First-principles data

At the r²SCAN+rVV10 level, Cs3Tl7Bi4 in Immm shows a volume of 36.7 Å³ per atom.

According to DFT-r2SCAN, YGe64 in P-43m has a volume of 23.1 Å³ per atom.

According to r²SCAN+rVV10, CaRhAs2 in Pnma has a volume of 19.9 Å³ per atom.

At the DFT-r2SCAN level, Sc2Mo in C2/m shows a volume of 20.9 Å³ per atom.

According to rev-vdW-DF2, tetradymite-type Sb2Te2Se has a volume of 31.0 Å³ per atom. Measurements on Sb2Te2Se (R-3m) find a volume of 30.32 Å³/atom (302 K, diffraction).

At the optB86b-vdW level, Cu8Si in I4/mmm shows a volume of 11.8 Å³ per atom.

According to r²SCAN+U, CaMn4O8 in P-1 has a volume of 12.7 Å³ per atom.

At the DFT-r2SCAN level, Ti2In2N in R-3m shows a volume of 16.5 Å³ per atom.

At the DFT-r2SCAN level, MgInCrS4 in Imma shows a volume of 20.7 Å³ per atom.

At the DFT-r2SCAN level, Cu2MgSiTeS3 in Cm shows a volume of 20.6 Å³ per atom.

According to DFT-r2SCAN, CaBi2Se4 in Pm has a volume of 29.5 Å³ per atom.

According to r²SCAN+rVV10, AgAlTeS in Cc has a volume of 25.2 Å³ per atom.

According to r²SCAN+rVV10, Ti2NiB2 in Cmmm has a volume of 10.4 Å³ per atom.

According to DFT-r2SCAN, Co6Si2B in P-62m has a volume of 10.0 Å³ per atom.

At the r²SCAN+rVV10 level, Al2Si2O7 in C2/c shows a volume of 10.4 Å³ per atom.

At the DFT-r2SCAN level, PrSi in Pnma shows a volume of 24.8 Å³ per atom.